[DFT-LDA] ZnI2, sheet: valence band maximum below the vacuum level = 6.05 eV
[r2SCAN meta-GGA] Li2TiF6 (P42/mnm, no. 136), (001) slab, 9.1 Å film: valence band maximum below the vacuum level = 8.85 eV
[PBE+D3(BJ)] 3R-ZrCl2, 2D slab, 3 layers: valence band maximum below the vacuum level = 3.95 eV
[DFT-LDA] TiSiO4 (Cmmm, no. 65), (100) slab, 15.6 Å film: valence band maximum below the vacuum level = 7.82 eV
[HSE06@PBE] Mg3P2 (P-3m1, no. 164), (11-20) slab, 6.2 Å film: valence band maximum below the vacuum level = 5.02 eV
[HSE06@PBE] Hg2GeO4 (Fddd, no. 70), 2D slab, 2 layers: valence band maximum below the vacuum level = 7.97 eV
[r2SCAN meta-GGA] GeS, 2D slab: valence band maximum below the vacuum level = 5.36 eV
[SCAN] SnGeSSe3 (Pm, no. 6), 2D slab, 1 layer (remark: doubtful): valence band maximum below the vacuum level = 6.01 eV
[DFT-LDA] In2SeS (P63mc, no. 186), 2D slab, 3 layers (remark: doubtful): valence band maximum below the vacuum level = 5.58 eV
[DFT-LDA] InS (P-6m2), sheet, 2 layers: valence band maximum below the vacuum level = 6.19 eV
[HSE06 hybrid DFT] BiSbSe3, neutral Sb-on-Se antisite (next to 3 Sb) in a sheet, under +1.5% of biaxial strain in its plane, 35-atom cell (remark: doubtful): valence band maximum below the vacuum level = 5.99 eV
[DFT (PBEsol)] GeCrTe3, 2D slab: valence band maximum below the vacuum level = 4.89 eV
[DFT (PBE)] NaMo3Se3 (P63/m, no. 176), (0001) slab, 9.0 Å film: valence band maximum below the vacuum level = 4.47 eV
[DFT (PBEsol)] MgZn3O4 (P3m1, no. 156), (11-20) slab, 4.9 Å film: valence band maximum below the vacuum level = 5.84 eV
[SCAN] K2ClI (R-3m, no. 166), (11-20) slab, 11.4 Å film: valence band maximum below the vacuum level = 5.57 eV
[HSE06 hybrid DFT] beta-GaS, 2D slab, 1 layer: valence band maximum below the vacuum level = 6.86 eV [measured: GaS (P63/mmc): ionisation energy 6.5 eV]
[DFT (PBEsol)] β-Si3N4 (P63/m, no. 176), (0001) slab, 5.8 Å film: valence band maximum below the vacuum level = 6.23 eV
[HSE03] beta-PbO, 2D slab, 1 layer: valence band maximum below the vacuum level = 5.32 eV
[r2SCAN meta-GGA] anti-CdCl2-type Cs2O, (11-20) slab, 14.4 Å film: valence band maximum below the vacuum level = 2.12 eV
[DFT (PBEsol)] TlBiS2 (R-3m, no. 166), (11-20) slab, 8.2 Å film: valence band maximum below the vacuum level = 4.73 eV
[DFT (PBE)] FeNiGeSi (P21, no. 4), (100) slab, 4.5 Å film (remark: doubtful): valence band maximum below the vacuum level = 4.72 eV
[DFT-LDA] AuAlTe2 (P3m1, no. 156), (11-20) slab, 6.6 Å film: valence band maximum below the vacuum level = 5.19 eV
[PBE0@PBE] AgBiAsI (P3m1), (11-20) surface, 8.5 Å film: valence band maximum below the vacuum level = 5.85 eV
[DFT (PBE)] gamma-CsPbI3 (Pnma), (010) surface, 9.8 Å film: valence band maximum below the vacuum level = 5.77 eV [measured: CsPbI3 (orthorhombic perovskite, Pnma): ionisation energy 6.25 eV (film, UPS with fitted band onset)]